Computed values

Ba2Hf3S8 (barium hafnium sulfide) in C2/m, monoclinic by r²SCAN+rVV10 => field gradient Vzz (Ba) -11.5 ×10²¹ V/m², field gradient's asymmetry (Ba) 0.15, quadrupole coupling size (Ba) 65.8 MHz, highest NQR line (Ba) 33.0 MHz
intermetallic PdAgAu2 in P4/mmm, tetragonal by r²SCAN => nearest neighbours (Pd–Au) 2.82 Å, nearest neighbours (Ag–Ag) 2.90 Å
NaCm(CO3)2 in Pmc21 by HSE06 => calculated least direct gap 6.31 eV, calculated band gap with spin-orbit coupling 5.82 eV
RbWOBr4 in C2/m, monoclinic by r²SCAN+U+rVV10 shifted to the HSE06 gap => refractive index at 589 nm (at 29° from c) 2.17, refractive index at 589 nm (at 10° from a) 2.34, refractive index at 589 nm (along b) 3.20
MgPSeS2 in C2/m, monoclinic by r²SCAN+rVV10 => hole density of states mass 2.2 m_e, effective density of valence states at 300 K 8.1e+19 per cm³, distance to the next valence band 0.13 eV
orthorhombic MnNiSi by r²SCAN => volume 12.0 Å³/atom
intermetallic Ba3Pt4Zn4 in I-43m, cubic by r²SCAN => mean Bader basin volume (Ba) 25.8 Å³, mean Bader basin volume (Pt) 29.6 Å³, mean Bader basin volume (Zn) 14.0 Å³
FePS3 in P-1, triclinic by r²SCAN+rVV10 => volume 19.2 Å³/atom [measured: FePS3 (C2/m): volume 19.73 Å³/atom (diffraction)]
LiMn(SO4)(OH) in P2_1/c, monoclinic by r²SCAN+U shifted to the HSE06 gap => refractive index at long wavelengths 1.63, electronic permittivity 2.65, refractive index at 589 nm 1.64, birefringence at long wavelengths 0.016, birefringence at 589 nm 0.015, Abbe number 68
CsTiSe3 (cesium titanium selenide) in P-1, triclinic by r²SCAN+rVV10 shifted to the HSE06 gap => calculated onset above band gap 0.25 eV, onset of direct absorption at 10 per μm 2.11 eV, efficiency of an ideal solar cell 0.5 μm thick by direct absorption 23.4 %
LaYAs2 (lanthanum yttrium arsenide) in P4/mmm, tetragonal by r²SCAN+rVV10 => states at the Fermi level 0.055 per eV per atom
intermetallic TaMn2Ni9 in P4/mmm, tetragonal by r²SCAN => resistivity times mean free path along worst axis 28.2 ×10⁻¹⁶ Ω m², spin polarisation of current 25 %